First-principles data

crystal & space group & system & method & calculated smallest direct gap [eV] & measured \\
\hline
defect chalcopyrite CdGa2Te4 & I-4 & - & HSE06 & 2.009 & - \\
rock-salt CdS & Fm-3m & - & r2SCAN & 2.224 & CdS (P63mc): band gap = 2.4 eV (295 K) \\
potassium tetrathiophosphate & I-42m & - & HSE06 & 3.732 & - \\
titanium orthosilicate & P2 & -1.5% biaxial strain in the (100) plane & B3LYP & 6.020 & - \\
indium gallium arsenide In2GaAs3 & Imm2 & on the lattice of In2GaP3 & HSEsol & 0.952 & - \\
SnSiO4 & Cmmm & - & GW (G0W0@PBE) & 3.779 & - \\
cinnabar CdTe & P3121 & on the lattice of HgTe & PBE+D3 & 0.166 & unstrained CdTe (F-43m): band gap = 1.47 eV (300 K) \\
Cd2Zn3Se2Te3 & R3m & on the lattice of Mg2Zn3Se2Te3 & HSE06 & 1.099 & - \\
tantalum pentoxide & I4/mmm & at 7.5 GPa & r2SCAN+rVV10 & 2.250 & Ta2O5 (Amm2) at ambient pressure: band gap = 4.0 eV (powder, diffuse reflectance) \\
barium zirconium titanium oxide Ba2ZrTiO6 & P4mm & on the lattice of Pb2ZrTiO6 & PBEsol & 2.462 & - \\
2H-SnS2 & P-3m1 & -3.6% biaxial strain in the (0001) plane, other dimensions held & HSE06 & 2.771 & unstrained SnS2 (CdI2 type (C6), P-3m1): smallest direct gap = 2.88 eV (direct transition, optical absorption) \\
Al2SeS & P3m1 & +4.5% biaxial strain in the (0001) plane & HSE06@PBE & 2.167 & - \\